Calculated properties

TiRuGe2O8 [Imm2] was studied in DFT-r2SCAN (remark: doubtful), where its mean electron mass equals 2.67 m_e.
Li2NbBiO6 [R-3] was studied in DFT-r2SCAN, where its mean electron mass equals 0.66 m_e.
Within DFT-PBE, Sn2SiGeO8 [Pmmm] is found to have a mean electron mass of 0.22 m_e.
Within DFT-PBEsol, a sheet of Bi2Te2S is found to have a mean electron mass of 0.11 m_e.
Within DFT-r2SCAN, zinc-blende CdSe [F-43m] is found to have a mean electron mass of 0.09 m_e. Experimentally, CdSe (F-43m) has an electron mass of 0.119 m_e (film, doped, 10.5 nm, 4.2 K, cyclotron resonance).
Within DFT-PBEsol, NaAgRe2O8 [I-4] is found to have a mean electron mass of 1.38 m_e.
Within PBE+D3(BJ), BiSbS2I2 [Pmc21] is found to have a mean electron mass of 0.32 m_e.
In6P4SbAs [Cm] was studied in mBJ, where its mean electron mass equals 0.08 m_e.
Within LAK, Sr3AsBr3 [Pm-3m] is found to have a mean electron mass of 0.42 m_e.
Within DFT-PBEsol, ScBiO2Se [Cmcm] is found to have a mean electron mass of 0.51 m_e.
Within DFT-PBE, an ultrathin sheet of Sn3SiS4Se4 is found to have a mean electron mass of 0.34 m_e.
Y2ScIn3AlGaN8 [Cm] was studied in DFT (LDA), where its mean electron mass equals 0.37 m_e.
Ti2GeSiO8 [C2] was studied in r²SCAN+D3(BJ)-ATM, where its mean electron mass equals 3.90 m_e.
Within r²SCAN+D3(BJ), CdSnS2 [R3m] (remark: doubtful) is found to have a mean electron mass of 0.46 m_e.
K3NaTeSO8 [P3m1] was studied in DFT-PBEsol, where its mean electron mass equals 0.73 m_e.
BiSbSe2Te [P2/m] was studied in PBE+D3(BJ), where its mean electron mass equals 0.11 m_e.
Within DFT-PBE, B6N3AsP2 [P31m] (remark: doubtful) is found to have a mean electron mass of 0.48 m_e.
Pb4SnSe3Te2 [R3m] was studied in r²SCAN+rVV10 (remark: doubtful), where its mean electron mass equals 0.15 m_e.
Within PBE+D3(BJ), Sn2NBr [Pmn21] (remark: doubtful: the gap is so narrow that the bands may be inverted) is found to have a mean electron mass of 0.22 m_e.
Within PW91, In3P2As [Imm2] (remark: doubtful: the gap is so narrow that the bands may be inverted) is found to have a mean electron mass of 0.02 m_e.
Tl2Ga2SeS3 [Pma2] was studied in DFT-PBE, where its mean electron mass equals 0.33 m_e.
Mg5CdSe4S2 [Cm] was studied in DFT-r2SCAN, where its mean electron mass equals 0.23 m_e.
Within LAK, Na8TiSiO8 [P1] is found to have a mean electron mass of 0.53 m_e.
Within DFT-PBE, Mg2Pt3O8 [R-3m] is found to have a mean electron mass of 0.87 m_e.
K2PdF6 [Fm-3m] was studied in DFT-PBEsol, where its mean electron mass equals 1.98 m_e.
Pb2SnSTe2 [Cm] was studied in DFT-PBE, where its mean electron mass equals 0.16 m_e.
ordered AlP0.5As0.5 [R3m] was studied in vdW-DF-cx, where its mean electron mass equals 0.32 m_e.
Within DFT-PBE, LiBiO3 [R-3] is found to have a mean electron mass of 0.36 m_e.
Hf4SeS7 [P3m1] was studied in DFT (LDA), where its mean electron mass equals 0.48 m_e.
CuInW2O8 [C2/c] was studied in DFT-PBEsol (remark: doubtful), where its mean electron mass equals 1.34 m_e.
Within DFT-PBEsol, ordered Na0.75Li0.25H [Pm-3m] is found to have a mean electron mass of 0.64 m_e.
Within DFT-PBE, Cs2Pb2Cl5F [Amm2] is found to have a mean electron mass of 0.32 m_e.